DFT results

DFT-LDA predicts that Ge2ZrSnO6 (space group R3m) has a computed band gap of 2.15 eV.
HSE06 hybrid DFT gives W3MoS8 (space group P-6m2) (+0.5% uniaxial strain along [1-100]) a computed band gap of 1.38 eV. In experiments on Mo0.25W0.75S2 (alloy, P63/mmc), the optical gap is 1.9 eV (1 layer, reflectance contrast at room temperature).